First-principles data

- HfZrSnGeO8 in Pmmm, orthorhombic: GGA-PBE (remark: doubtful: it includes the strain energy of another functional's geometry) energy of formation -2.45 eV per atom
- alpha-AgF2, two-dimensional structure, number of layers: 1: vdW-DF cleavage energy 0.58 J/m²
- Zn3CoBr8, two-dimensional structure: LDA calculated band gap 0.00 eV
- beta-RuP4 in P-1: LDA volume 15.1 Å³ per atom [experimental value: volume = 15.44 Å³/atom (diffraction)]
- C in Fd-3m, cubic, neutral fluorine interstitial, 54 atoms per supercell: r²SCAN largest shift of a host atom 0.503 Å
- CaZrPt6 in P4/mmm, tetragonal: GGA-PBE (remark: doubtful) density of states within about 0.4 eV of the Fermi level 0.634 states/eV per atom
- HfTiSe4 in P-3m1, trigonal, neutral hafnium vacancy, supercell size: 24 atoms, reference: pure elements: PBE+D3(BJ) defect formation energy 6.69 eV
- AlIn3PAs3 in Pm, monoclinic: PET-OMAD-S (machine-learned potential) bulk modulus 60 GPa
- Ge3Si in R3m, rhombohedral, neutral silicon vacancy, 28 atoms per supercell: GGA-PBEsol calculated gap between filled and empty levels 0.000 eV
- Ba3In2O5F2 in I4/mmm, Pb substituting for In, 1 in 4: GGA-PBEsol (remark: doubtful) net spin moment of the cell 0.123 μB, largest spin moment on one atom 0.015 μB
- BaSrZn2O2S2 in Amm2: LDA energy of mixing from SrZnOS and BaZnOS in the Cmcm structure 6.619 meV/atom
- HfTi3Si4 in Pm, monoclinic, hafnium-site scandium, 1/4 substitution: optB88-vdW density of states within about 0.4 eV of the Fermi level 0.417 states/eV per atom
- rock-salt InN in Fm-3m, cubic, neutral carbon interstitial, 32-atom simulation cell, N-rich chemical potentials: LDA (remark: doubtful: it includes the strain energy of another functional's geometry) defect formation energy 3.87 eV
- PdAuSn8 in C222, orthorhombic: PET-MAD-S 1.6 (machine-learned potential) (remark: without LO-TO splitting) top optical phonon 141 cm⁻¹
- Si3C2Ge in Imm2, orthorhombic, (100) slab, d_slab = 4.9 Å: LDA (remark: doubtful: it includes the strain energy of another functional's geometry) surface energy 2.01 J/m²
- TiSiGe in F222, orthorhombic, (110) slab, d_slab = 4.2 Å: GGA-PBE (remark: doubtful) density of states within about 0.2 eV of the Fermi level 0.409 states/eV per atom
- ZrTi4N5 in C2/m, monoclinic, titanium-site lead (site 2 of 2), 1/12 substitution: LDA density of states within about 0.4 eV of the Fermi level 0.391 states/eV per atom
- Mg2CdZn3Te6 in P3m1, trigonal, tellurium-site antimony (site 4 of 6), x_Sb = 4.17%: GGA-PBEsol (remark: doubtful: the moment doesn't fit the electron count, so bands are partly filled on this k-mesh) net spin moment of the cell 0.555 μB, largest spin moment on one atom 0.077 μB
- Al3GaAs4 in P-43m, cubic: PET-OMAD-S (machine-learned potential) shear modulus (Hill average) 36.61 GPa, Young's modulus (Hill average) 92.76 GPa, elastic constant C11 98.68 GPa, elastic constant C12 50.10 GPa, elastic constant C44 48.21 GPa
- NiAl in P213, cubic, (001) slab, d_slab = 9.3 Å: MACE-MPA-0 (machine-learned potential) surface energy 1.79 J/m²
- LiBaGaP2 in I-4m2, tetragonal, (100) slab, d_slab = 7.9 Å: r²SCAN (remark: doubtful: it includes the strain energy of another functional's geometry) surface energy 0.76 J/m²
- zinc-blende CuCl in F-43m, (110) surface, 9.6 Å film: HSEsol (remark: doubtful: the cells may differ in a second way, such as a distortion that only some of them made, so their differences needn't come from the stated change) calculated smallest direct gap 2.659 eV [experimental value: bulk CuCl (F-43m): band gap = 3.4 eV]
- β-Ga2O3 in C2/m, monoclinic, (100) slab, d_slab = 17.7 Å: HSE06@PBE electron affinity 4.11 eV [experimental value: electron affinity = 4 eV (single crystal, (100) face, photoemission spectroscopy)]
- RuNiGe4 in R-3m: revPBE density of states within about 0.4 eV of the Fermi level 0.484 states/eV per atom